Computed values

We ran DFT (r2SCAN) on Ti2InN (space group P63/mmc) and found that its bulk modulus is 151 GPa.

We ran DFT (r2SCAN) on KMn7Pt24 (space group Pm-3m) and found that its bulk modulus is 203 GPa.

We ran DFT (r2SCAN) on Hf₃Li₂N₆Sc₂ (space group R3̄m, #166) and found that its bulk modulus is 195 GPa.

When CuLiN₄P₂ (space group P222₁, #17) is calculated with DFT (r2SCAN), the bulk modulus is 183 GPa.

When CsCl-type RuV is calculated with DFT (r2SCAN), the bulk modulus is 250 GPa.

We ran DFT (r2SCAN) on Ag₈Al₆CdF₃₂Tc (space group P1̄, #2) and found that its bulk modulus is 52 GPa.

When CsTaF6 (space group R-3m) is calculated with DFT (r2SCAN), the bulk modulus is 12 GPa.

We ran DFT (r2SCAN) on Ho₂NaO₄Rb (space group P6̄m2, #187) and found that its bulk modulus is 92 GPa.

When C₂CoHo (space group Amm2, #38) is calculated with DFT (r2SCAN), the bulk modulus is 186 GPa.

When CaCrO₆Te (space group P3̄1c, #163) is calculated with DFT (r2SCAN), the bulk modulus is 113 GPa.

We ran DFT (r2SCAN) on beta-boron suboxide and found that its bulk modulus is 236 GPa. When B6O (R-3m) is measured, the bulk modulus is 223 GPa (ceramic, 298 K, with <1% boron, extrapolated to zero porosity).

When GaS₂Sc₄ (space group Cmcm, #63) is calculated with DFT (r2SCAN), the bulk modulus is 91 GPa.

When CuK₄NaO₃ (space group Immm, #71) is calculated with r2SCAN+rVV10, the bulk modulus is 34 GPa.

We ran DFT (r2SCAN) on Ti3GeO8 (space group P4122) and found that its bulk modulus is 196 GPa.

When As₁₂Co₃Ni (space group R3̄, #148) is calculated with DFT (r2SCAN), the bulk modulus is 118 GPa.

When Zr3TeO8 (space group P21/c) is calculated with DFT (r2SCAN), the bulk modulus is 85 GPa.

We ran r2SCAN+rVV10 on orthorhombic scandium tungstate and found that its bulk modulus is 28 GPa.

We ran DFT (r2SCAN) on AlCe₂N₃ (space group C2/c, #15) and found that its bulk modulus is 130 GPa.

We ran r2SCAN+D4 on Hf₂Te₁₁ (space group C2/m, #12) and found that its bulk modulus is 19 GPa.

We ran r2SCAN+rVV10 on Ag₂Cs₂PdTe₃ (space group P2₁/m, #11) and found that its bulk modulus is 27 GPa.

When IrNiO₆Sr₂ (space group Pmn2₁, #31) is calculated with r2SCAN+U, the bulk modulus is 142 GPa.

We ran r2SCAN+rVV10 on Co₂HfMoSi₂ (space group Pmc2₁, #26) and found that its bulk modulus is 224 GPa.

We ran DFT-LDA on RuSi₈V₃ (space group P4/mmm, #123) and found that its bulk modulus is 203 GPa.

We ran r2SCAN+U+rVV10 on As₂MnNi₄O₂₈Re₄Te (space group P312, #149) and found that its bulk modulus is 67 GPa.

We ran r2SCAN+rVV10 on Na₃Nb₂O₄ (space group P3̄m1, #164) and found that its bulk modulus is 108 GPa.

We ran DFT (PBEsol) on La₅RhTe₄ (space group P4/nmm, #129) and found that its bulk modulus is 58 GPa.

We ran r2SCAN+rVV10 on AlSi2C2N (space group Cmc21) and found that its bulk modulus is 222 GPa.

When S₁₀Sc₃Ta₂ (space group C2/m, #12) is calculated with r2SCAN+D4, the bulk modulus is 39 GPa.

We ran r2SCAN+rVV10 on KPtSr₂YZn₃ (space group Cm, #8) and found that its bulk modulus is 21 GPa.

When SrMnO3 (space group Pm-3m) is calculated with DFT (r2SCAN), the bulk modulus is 193 GPa. Experimentally, SrMnO3 (4-layer polytype, P63/mmc) has a bulk modulus of 136 GPa (powder, compression in nitrogen medium to 40 GPa).

We ran DFT (r2SCAN) on AgSc15O15(SeO3)7(SeO4) (space group P1) and found that its bulk modulus is 82 GPa.

When HgRh2S4 (space group P2/m) is calculated with DFT (r2SCAN), the bulk modulus is 52 GPa.